Calculated properties

Formula; Space group; System; Functional; Remark; Result; measured
Ti2ZrHf3N6; Pm; +0.75% equibiaxial strain in (001); RPBE; -; density of states within about 0.4 eV of the Fermi energy 0.371 states/eV per atom; -
Ni3O4; Fd-3m; -; PBE; -; "density of states within about 0.4 eV of the Fermi energy 0.705 states/eV per atom; largest local spin magnetic moment μ_spin 0.378 μ_B"; -
EuVO4; I41/amd; -; PBEsol; doubtful; "density of states within about 0.4 eV of the Fermi energy 0.829 states/eV per atom; DOS spin polarization near EF 99.93 %"; -
ZrHfAl4C5; R3m; -2.4% equibiaxial strain in (0001); vdW-DF2; -; density of states within about 0.4 eV of the Fermi energy 0.149 states/eV per atom; -
Ta4CN; P31m; +1% equibiaxial strain in (0001); PBEsol; -; "density of states within about 0.4 eV of the Fermi energy 0.337 states/eV per atom; strain energy 4.103 meV atom⁻¹; mean in-plane stress (negative in compression) 5.149 GPa"; -
Ni4CoSi10; I4/mmm; -; r2SCAN; -; density of states within about 0.4 eV of the Fermi energy 0.202 states/eV per atom; -
paramelaconite (Cu4O3); -; -4.5% equibiaxial strain in (001); WC; -; "density of states within about 0.4 eV of the Fermi energy 0.476 states/eV per atom; DOS spin polarization near EF 4.22 %; largest local spin magnetic moment μ_spin 0.180 μ_B"; Cu4O3 (I41/amd): ordered moment 0.46 μB (for Cu, on Cu²⁺, the only magnetic site, by neutron diffraction, on a natural single crystal)
Mo5W3N8; Cm; +1.5% [001] uniaxial strain, lateral dimensions fixed; PBE; -; "density of states within about 0.4 eV of the Fermi energy 0.413 states/eV per atom; stress along the uniaxial loading direction (positive for tension) 10.33 GPa"; -
TaNbW2Se8; Pmm2; -2.4% biaxial strain in the (010) plane; LDA; -; density of states within about 0.4 eV of the Fermi energy 0.374 states/eV per atom; -
Ti8CN3; P2/m; uniaxial strain ∥ [010]: +1.5%; PBEsol; -; "density of states within about 0.4 eV of the Fermi energy 0.550 states/eV per atom; strain energy 3.193 meV atom⁻¹; stress along the uniaxial loading direction (positive for tension) 5.596 GPa"; -
NbFe3Li3O8; R-3m; uniaxial strain ∥ [0001]: -1.5%; PBE; doubtful; "density of states within about 0.4 eV of the Fermi energy 0.330 states/eV per atom; DOS spin polarization near EF -76.56 %"; -
MoTaS4; C2/m; uniaxial strain ∥ [010]: +1.5%; PBE+D3(BJ); doubtful; density of states within about 0.4 eV of the Fermi energy 0.425 states/eV per atom; -
NbHf3O8; P4/mmm; -; RPBE; doubtful; density of states within about 0.4 eV of the Fermi energy 0.309 states/eV per atom; -
ZrTaAl4; Imma; -; LDA; -; density of states within about 0.4 eV of the Fermi energy 0.440 states/eV per atom; -
MnTe; Cmcm; ε_biax = +4.5% in the (001) plane, all other strains zero; PBEsol; -; "density of states within about 0.4 eV of the Fermi energy 0.521 states/eV per atom; largest local spin magnetic moment μ_spin 3.875 μ_B; strain energy 27.60 meV atom⁻¹; mean in-plane stress (negative in compression) 4.603 GPa"; unstrained MnTe (NiAs type, P63/mmc): ordered moment 5 μB (for Mn)
NiCo3Si8; Cmmm; under an applied pressure of 8 GPa; PW91; -; density of states within about 0.4 eV of the Fermi energy 0.264 states/eV per atom; -